Calculated properties

| compound | symmetry | system | method | remark | result | observed |
|---|---|---|---|---|---|---|
| ordered Ga₀.₅Al₀.₅As₀.₅P₀.₂₅Sb₀.₂₅ | P2, No. 3 | - | r2SCAN | - | calculated smallest direct gap 0.835 eV | - |
| LiRuF₆ | P312, No. 149 | +1.2% isotropic strain within the (0001) plane | HSE06 | - | lattice constant a 5.013 Å; lattice constant c 4.634 Å; density 3.655 g/cm³; mean distance to the nearest neighbour 1.888 Å; shortest distance from Ru to its first shell of neighbours 1.856 Å; longest distance from Ru to its first shell of neighbours 1.856 Å | - |
| In3AlSb3As | Cm | - | AM05 | doubtful: it includes the strain energy of another functional's geometry | formation energy -0.12 eV per atom | - |
| B₂S₃ | Cmc2₁, No. 36 | - | rMGGAC | - | hole mass (harmonic mean over directions) 0.532 m_e | - |
| ordered Mg₀.₅Hg₀.₅Se₀.₅Te₀.₅ | P3m1, No. 156 | - | r2SCAN | - | lowest optical phonon at the zone centre (negative if imaginary) 19.09 cm⁻¹ | - |
| PtCuPS₂ | Cmc2₁, No. 36 | - | PBEsol | - | bulk modulus 136 GPa | - |
| AlB₇N₈ | P3m1, No. 156 | +1% biaxial (0001) strain at constant perpendicular cell length | optB88-vdW | - | calculated band gap 3.56 eV | - |
| Ti₃NbCN₃ | Pmm2, No. 25 | - | SevenNet-l3i5 (machine-learned potential) | - | formation energy -1.40 eV per atom | - |
| InGaAlSb₃ | C222₁, No. 20 | - | PBEsol | - | volume 30.6 Å³ per atom | - |
| ordered Rb₀.₅Li₀.₅Br | P4/nmm, No. 129 | - | LDA | - | electron effective mass 0.33 electron masses | - |
| Sn2PtS6 | P-31m | - | rev-vdW-DF2 | - | volume 22.2 Å³ per atom | - |
| Al₃BNP₃ | Cm, No. 8 | under 2 GPa | MACE-MPA-0 (machine-learned potential) | - | volume 15.4 Å³ per atom | - |
| Ta2Tl | I4/mmm | - | optB88-vdW | - | volume 19.9 Å³ per atom | - |
| NaK₂Br₃ | I4/mmm, No. 139 | using the NaK₂Cl₃ cell parameters | DD-r2SCANH | - | calculated smallest direct gap 7.688 eV | - |
| Li₂BaMg₂Ga₂ | R3̄m, No. 166 | - | LDA | - | density of states within about 0.2 eV of the Fermi level 0.702 states/eV per atom | - |
| RhNiP | F4̄3m, No. 216 | - | PBEsol | - | lowest optical phonon at the zone centre (negative if imaginary) 244.0 cm⁻¹; electron-phonon coupling constant λ 0.252; electrons' mean free path at 300 K 12.57 nm | - |
| GaAlBN₃ | Imm2, No. 44 | - | RPA@r2SCAN | - | formation energy -0.87 eV per atom | - |
| alpha-SnS | Pnma, No. 62 | -1.2% isotropic strain within the (010) plane | B1WC | - | calculated smallest direct gap 1.758 eV | unstrained SnS (alpha-SnS, orthorhombic Pnma): smallest direct gap = 1.3 eV (single crystal, 300 K, spectroscopic ellipsometry) |
| La₃CuNi | Cmcm, No. 63 | - | r2SCAN | - | density of states within about 0.4 eV of the Fermi level 1.048 states/eV per atom; highest zone-centre vibration of the computed cell 118.1 cm⁻¹ | - |
| ZrCu2SiGe | Cmcm | - | TM | - | volume 14.6 Å³ per atom | - |
| SrZnOTe | P63mc | -1.5% biaxial strain in the (10-10) plane | PBEsol | - | static dielectric constant 11.5 | - |
| La₂FeZnO₆ | R3̄, No. 148 | under 15 GPa | CHGNet 0.3.0 (machine-learned potential) | - | volume 11.3 Å³ per atom | - |
| ZrAuIn₂ | P4/mmm, No. 123 | - | optB88-vdW | - | lowest optical phonon at the zone centre (negative if imaginary) 53.72 cm⁻¹ | - |
| InGa₃N₃As | Cm, No. 8 | - | PBEsol | - | lowest optical phonon at the zone centre (negative if imaginary) 70.18 cm⁻¹ | - |